HSE06 predicts that β-Ti₄Bi₂O₁₁ has a volume of 12.1 Å³/atom. Measurements on Ti4Bi2O11 (C2/m) find a volume of 12.24 Å³/atom (diffraction).
DD-r2SCANH gives AlLiNa₂P₂ (Ibam, orthorhombic) a calculated band gap of 2.90 eV.
r2SCAN predicts that F at infinite dilution in Nb₅HfC₆ (C2/m, monoclinic) has a heat of solution of F on C's site of -2.92 eV, a heat of solution of F on C's site at saturation of 1.61 eV and a change of volume by one atom of F on C's site of 5.1 Å³.
r2SCAN+rVV10 predicts that Bi₂Te₃(1 0 1̄) (C2/m, monoclinic) (remark: perhaps lowered by a distortion) has a surface energy of 0.24 J/m2.
r2SCAN+U gives U₂La₃O₁₀ (Cm, monoclinic) a mass that the first step gives off as O2 of 0.8 %.
r2SCAN+rVV10 gives Nb₃MnSe₆ (P6₃22, hexagonal) a formation energy of -1.06 eV/atom.
r2SCAN+U gives FeCu₁₆Sr₇O₂₄ (C2, monoclinic) a density of 5.52 g/cm³.
r2SCAN predicts that Ta₂₇N₂₈ (P6̄m2, hexagonal) (treated as non-magnetic) has a density of 14.84 g/cm³, a cohesive energy of 7.53 eV/atom and a states at Fermi level of 0.094 per eV per atom.